DFT results

Formula & Symmetry & Case & Theory & Remark & Magnetization M [Bohr magnetons per atom] & experiment \\
\hline
intermetallic MnCo5 & P4/mmm, #123 & - & HSE & doubtful & 2.1 & - \\
intermetallic Nb5Cr4Fe & P4/mmm, #123 & - & r²SCAN+rVV10 & - & 0.3 & - \\
Fe2CoGe & F-43m & - & r²SCAN & - & 1.4 & saturation moment per atom 1.35 μB (polycrystal, 5 K, SQUID magnetometry at 5 T) \\
La2NiPtO6 & P21/c & - & HSE12s & - & 0.2 & - \\
intermetallic Co4NiCu2(11-20) & R3m, #160 & 3.7 Å film & r²SCAN+rVV10 & - & 1.2 & - \\
scandium iron aluminum germanide (Sc2FeAl4Ge2) & I4/mmm, #139 & (100) surface plane, 4.0 Å film & EV93 & - & 0.3 & - \\
Hf2MnO3 & P-62c & - & r²SCAN & - & 0.5 & - \\
protactinium chloride (PaCl4) & I41/amd, #141 & (110) surface plane, 8.8 Å film & HISS & - & 0.2 & - \\
In2V2O7 & C2/m & (110) surface, 5.1 Å film & r²SCAN & - & 0.1 & - \\
FeCo3 & Pm-3m & - & AM05 & - & 1.8 & - \\
MnKSbI6(11-20) & P312, #149 & 11.3 Å film & GGA-PBEsol & - & 0.6 & - \\
Ba6Ru2N6O & R-3 & - & HSE & doubtful: the cells may be in different spin or electronic states, so their differences needn't come from the stated change & 0.3 & - \\